According to PET-MAD-S 1.6 (machine-learned potential), Co3Ir2Si5 (C2/m) (+1.6% uniaxial deformation along [100]) has a volume of 12.0 Å³ per atom.

At the DFT-r2SCAN level, Al2GeO (I-42d) shows a volume of 15.7 Å³ per atom.

According to DFT-HSE06, Cl6In2KLa (R3) has a volume of 36.2 Å³ per atom.

At the r2SCAN+rVV10 level, Mo2S2Se2Te2W (P3m1) (P3m1 chemical order, 0% hetero-pairs) shows a volume of 21.9 Å³ per atom.

According to DFT-PBEsol, BiCuFe (P4/nmm) (+0.8% uniaxial deformation along [001]) has a volume of 16.9 Å³ per atom.

According to DFT-PBEsol, Al2Ti (Pmmn) ((001) in-plane biaxial strain of +1.5%) has a volume of 16.6 Å³ per atom. Experimentally, unstrained Al2Ti (Cmmm) has a volume of 16.09 Å³/atom (diffraction).

According to PET-MAD-S 1.6 (machine-learned potential), ordered NbW0.25Mo0.75 (I4/mmm) (I4/mmm chemical order, 50% hetero-pairs) has a volume of 16.9 Å³ per atom.

At the DFT-PBEsol level, GdPd2Si2 (I4/mmm) (-3% uniaxial deformation along [001]) shows a volume of 16.7 Å³ per atom.

At the SevenNet-l3i5 (machine-learned potential) level, SbSrTi (I4/mmm) (remark: doubtful: it relaxed to a cell whose proportions differ from the given one's by over 8%) shows a volume of 30.4 Å³ per atom.

According to Stillinger-Weber (force field), Hg3S2Se (P63mc) (+1% biaxial strain in the (0001) plane) has a volume of 26.4 Å³ per atom.

At the r2SCAN+rVV10 level, Ni6Ti7 (R-3m) ((0001) in-plane biaxial strain of +0.75%) shows a volume of 13.5 Å³ per atom.

At the PET-OMat-S (machine-learned potential) level, Ba2LaO6Ru (P-1) shows a volume of 16.0 Å³ per atom. In experiments on Ba2LaO6Ru (P-1), the volume is 15.59 Å³/atom (diffraction).

At the PET-OMAD-S (machine-learned potential) level, Ca2S5TeZn4 (P3) shows a volume of 23.8 Å³ per atom.

At the PET-MAD-S 1.6 (machine-learned potential) level, CdGa4Sb4Se (R3m) ((0001) in-plane biaxial strain of -0.8%) shows a volume of 28.6 Å³ per atom.

According to MACE-MPA-0 (machine-learned potential), Co2Pt2PdNi (P4mm) has a volume of 13.4 Å³ per atom.

At the PET-MAD-S 1.6+D3(BJ) (machine-learned potential) level, Cl10H6Pb4Si4 (P-1) shows a volume of 25.7 Å³ per atom.